Calculated properties

Experimentally, TiFe (Pm-3m) at ambient pressure has a volume of 13.18 Å³/atom (diffraction). MACE-MPA-0 (machine-learned potential) gives TiFe (space group Pm-3m) (at 4 GPa) a cell volume per atom of 12.6 A^3/atom. LAK predicts that cubic SnGe (space group Fm-3m) has a cell volume per atom of 25.3 A^3/atom. PBE gives trigonal In$_{4}$V$_{2}$O$_{7}$ (space group P-3m1) a cell volume per atom of 18.4 A^3/atom. As measured, unstrained KNbO3 (P4mm) has a volume of 12.98 Å³/atom (diffraction). PBEsol gives cubic potassium niobate (space group Pm-3m) (+1% biaxial strain parallel to (001)) a cell volume per atom of 12.9 A^3/atom.